First-principles data

Ba2MgS4Sr (#10) by GW (G₀W₀@r2SCAN) → calculated smallest direct gap 3.647 eV
CdS4Zn3 (#160) by PBEsol+D3(BJ) → calculated smallest direct gap 1.403 eV; vs measured: Cd0.25Zn0.75S (alloy, P63mc): band gap = 3.2 eV (film, optical absorption)
BiBr3 (#12) by GW (G₀W₀@HSE06) → calculated smallest direct gap 4.216 eV
CaMg2S3 (Immm) by evGW0@r2SCAN → calculated smallest direct gap 5.006 eV
LiO4RbS (#216), on the lattice of CsLiSO4 by HSE06 → calculated smallest direct gap 6.630 eV
α-AgGaO2 (R-3m), +4.5% shear strain between [11-20] and [0001] by DD-PBE0 → calculated smallest direct gap 3.520 eV; vs measured: unstrained AgGaO2 (Pna21): band gap = 2.19 eV (powder)
Ba3Lu4O9 (#146) by B3PW91 → calculated smallest direct gap 5.330 eV; vs measured: band gap = 5.64 eV (powder, diffuse reflectance)
As2Be2Sr (#139) by sX-LDA → calculated smallest direct gap 1.066 eV
calcite-type CMgO3, -4.5% uniaxial strain along [1-100], other dimensions held by PBEsol → calculated smallest direct gap 5.466 eV
AlO (Immm) by DSH → calculated smallest direct gap 3.723 eV
ScTaN2O (Ima2) by DSH+SOC → calculated smallest direct gap 2.345 eV
K2O4Se (#139) by HSE06 → calculated smallest direct gap 2.777 eV